{"formula": "Zr2FeCo", "sg": "P4/mmm", "xc": "MACE-MPA-0 (machine-learned potential)", "remark": "without LO-TO splitting", "highest Γ-point phonon frequency [cm^-1]": 211}
{"formula": "GaSb", "case": "-2.4% biaxial strain parallel to (001)", "xc": "PET-OMAD-S (machine-learned potential)", "remark": "without LO-TO splitting", "highest Γ-point phonon frequency [cm^-1]": 224, "experiment": "GaSb (F-43m): highest zone-centre phonon = 226 cm⁻¹ (by Raman scattering, on a bulk sample)"}
{"formula": "TiPt2S2Se4", "sg": "P3m1", "xc": "GFN1-xTB (tight binding)", "remark": "doubtful: it relaxed to a cell whose proportions differ from the given one's by over 8%; without LO-TO splitting", "highest Γ-point phonon frequency [cm^-1]": 272}
{"formula": "La4AsS7", "sg": "P-4m2", "xc": "SevenNet-0 (machine-learned potential)", "remark": "without LO-TO splitting", "highest Γ-point phonon frequency [cm^-1]": 252}
{"formula": "Ni7Au2", "sg": "P-31m", "xc": "MACE-MPA-0 (machine-learned potential)", "remark": "without LO-TO splitting", "highest Γ-point phonon frequency [cm^-1]": 255}
{"formula": "rhombohedral TlAlF6", "sg": "R-3", "xc": "vdW-DF-cx", "remark": "without LO-TO splitting", "highest Γ-point phonon frequency [cm^-1]": 549}
{"formula": "tetragonal FePd3Ni4", "sg": "I4/mmm", "xc": "PBEsol", "remark": "without LO-TO splitting", "highest Γ-point phonon frequency [cm^-1]": 270}
{"formula": "hexagonal Ti2GeN", "sg": "P63/mmc", "xc": "SevenNet-l3i5 (machine-learned potential)", "remark": "without LO-TO splitting", "highest Γ-point phonon frequency [cm^-1]": 530}
{"formula": "tetragonal Ni4BPb", "sg": "P4/mmm", "xc": "optB88-vdW", "remark": "without LO-TO splitting", "highest Γ-point phonon frequency [cm^-1]": 485}
{"formula": "B2PAs", "sg": "P3m1", "case": "+2.4% biaxial strain in the (0001) plane", "xc": "PBEsol", "remark": "without LO-TO splitting", "highest Γ-point phonon frequency [cm^-1]": 746}
{"formula": "cubic Ca2ScNbO6", "sg": "Fm-3m", "xc": "SevenNet-0 (machine-learned potential)", "remark": "without LO-TO splitting", "highest Γ-point phonon frequency [cm^-1]": 865}
{"formula": "rhombohedral ScAl3BN5", "sg": "R3m", "xc": "PET-OMAD-S (machine-learned potential)", "remark": "without LO-TO splitting", "highest Γ-point phonon frequency [cm^-1]": 1054}